Calculated properties

compound & symmetry & case & lab value & theory & remark & result \\
\hline
InAlP2 & Pmm2 & - & Al0.5In0.5P (alloy, F-43m): smallest direct gap = 2.61 eV (film, 6e+17 carriers per cm³, p-type cladding layer in laser structure, photoreflectance) & HSE06 & - & calculated direct band gap 2.189 eV \\
AlP (aluminum monophosphide) & P4_2/mnm & (100)-plane biaxial strain: +1.5%, cell clamped out of plane & unstrained AlP (F-43m): smallest direct gap = 3.62 eV & HSE06 & - & calculated direct band gap 2.492 eV \\
TlCuHfSe3 & Cmcm & - & - & PBEsol & - & calculated direct band gap 0.376 eV \\
BiSeO & I4/mmm & - & - & M06-SX & doubtful & calculated direct band gap 1.606 eV \\
NaCl-type strontium monoxide & - & biaxially strained by +2.4% in the (110) plane & unstrained SrO (NaCl structure, Fm-3m): smallest direct gap = 5.79 eV (2 K, at X) & HSE06 & - & calculated direct band gap 4.868 eV \\
Mg2Zn3Te5 & I-4m2 & under uniaxial strain of +1.5% in the [110] direction, other dimensions fixed & - & HSE06 & - & calculated direct band gap 2.387 eV \\
Rb4HCl2Br & P2/m & under uniaxial strain of +1% in the [100] direction, other dimensions fixed & - & r2SCAN & - & calculated direct band gap 4.140 eV \\
BeCdSe2 & Pmc2_1 & - & - & r2SCAN0 & - & calculated direct band gap 3.484 eV \\
Cu2AlGaS4 & I-4 & - & - & HSE06 & - & calculated direct band gap 2.604 eV \\
ZnCdGa4O8 & C2/m & sheared by +2.4% between the [001] and [010] axes & - & B3LYP & - & calculated direct band gap 3.032 eV \\
Ca3Sn2PbTe6 & C2/m & (001)-plane biaxial strain: +1%, cell clamped out of plane & - & HSE06 & - & calculated direct band gap 0.799 eV; E(ε) − E(0) 2.077 meV/atom; average in-plane stress (tensile positive) 0.989 GPa \\
Sc2GaN3 & Immm & in the Sc2AlN3 lattice & - & PBEsol & - & calculated direct band gap 1.583 eV \\
Ga2O3 (gallium sesquioxide) & Pbcn & - & Ga2O3 (β, C2/m): smallest direct gap = 4.9 eV (ARPES) & DD-r2SCANH & - & calculated direct band gap 5.473 eV \\
LaCuOS (lanthanum copper oxysulfide) & P4/nmm & - & band gap = 3.1 eV & HSE06 & - & calculated direct band gap 2.910 eV \\
Sc2InGa2N5 & I4mm & - & - & HSE06 & - & calculated direct band gap 1.910 eV \\
BeCN2 & I-4m2 & at 5 GPa & - & WC & - & calculated direct band gap 4.010 eV \\